First-principles data

- BAs (No. 194): PET-OMat-S (machine-learned potential) volume 12.7 Å³ per atom; vs measured: BAs (F-43m): volume = 13.63 Å³/atom (diffraction)
- NbRu2Al (Fm-3m), +0.5% biaxial strain in the (001) plane: PBEsol volume 14.5 Å³ per atom; vs measured: unstrained NbRu2Al (Fm-3m): volume = 14.43 Å³/atom (diffraction)
- Sc6In4GaSn (No. 139): PET-MAD-S 1.6 (machine-learned potential) volume 21.6 Å³ per atom
- PdPt3S4 (No. 12): PET-MAD-S 1.6 (machine-learned potential) volume 17.0 Å³ per atom
- Ba2Ag2AsBi (No. 187): HSE06 volume 30.8 Å³ per atom
- MnBiSbO6 (P312): rMS-RPBEl volume 13.2 Å³ per atom
- PbZn3SeTe3 (No. 25): LDA volume 29.5 Å³ per atom
- Ir2SbAsSe2 (No. 4): PBEsol volume 18.6 Å³ per atom
- InGaB2P4 (No. 38): mBEEF volume 16.7 Å³ per atom
- Ca2CuAuO4 (P4/mmm): mBEEF volume 14.3 Å³ per atom
- Ca4SeTe3 (Cmmm), +3% uniaxial strain along [010]: SevenNet-l3i5 (machine-learned potential) volume 31.7 Å³ per atom
- HfS2 (No. 166), under 1 GPa pressure: HSE06+D3 volume 22.3 Å³ per atom
- SrCuGe3 (No. 107): SOGGA volume 19.3 Å³ per atom
- LiScSe2 (R-3m): r²SCAN volume 20.6 Å³ per atom
- InGa2AlP4 (No. 111): PBEsol+D3(BJ) volume 20.8 Å³ per atom
- Bi2Sb2SSeTe4 (Cm): SevenNet-0+D3(BJ) (machine-learned potential) volume 30.3 Å³ per atom